Calculated properties

1. CrVMoTaC2 in P4mm, No. 99: MACE-MPA-0 (machine-learned potential) volume 11.5 Å³ per atom
2. Ti2CuCo in Imm2, No. 44: MACE-MPA-0 (machine-learned potential) volume 13.9 Å³ per atom
3. GaIn2Na3O6 in P-31m, No. 162, -2% strain applied along the [0001] axis: r²SCAN volume 11.7 Å³ per atom
4. AlZnRhIr in F-43m, No. 216, under biaxial strain of -2.4% in the (110) plane: LDA volume 12.6 Å³ per atom
5. Al2PtHf6 in P-62m, No. 189, at 6 GPa: r²SCAN volume 19.3 Å³ per atom
6. Sn3Ge3Si4 in R3m, No. 160: HSE06 volume 25.0 Å³ per atom
7. Al3CuNiPt in P4mm, No. 99: r²SCAN+rVV10 volume 12.9 Å³ per atom
8. InIrLaCa in Amm2, No. 38: r²SCAN+SOC volume 27.0 Å³ per atom
9. 8H-SiC in P63mc, at 2.5 GPa: PBEsol volume 10.2 Å³ per atom [experiment: SiC (8-layer polytype, P63mc) at ambient pressure: volume = 10.34 Å³/atom (diffraction)]
10. zinc-blende MgSe in F-43m, -2.25% biaxial strain in the (110) plane: SCAN volume 25.5 Å³ per atom
11. chalcopyrite CuBSe2 in I-42d, -4.5% uniaxial strain along [001]: PBEsol+D3 volume 16.3 Å³ per atom
12. Al3CoAg2 in P4/mmm, No. 123: PET-OMat-S (machine-learned potential) volume 15.0 Å³ per atom
13. GaInNa2Te4 in I-4, No. 82, at 8 GPa: HSE06 volume 27.0 Å³ per atom
14. B3P2Sb in P3m1, -1% biaxial strain in the (0001) plane: PBEsol volume 13.3 Å³ per atom
15. Mg2TaPt3 in P4/mmm: PBEsol volume 15.6 Å³ per atom
16. TaTiGe in I4/mmm, No. 139: HSE06 volume 16.9 Å³ per atom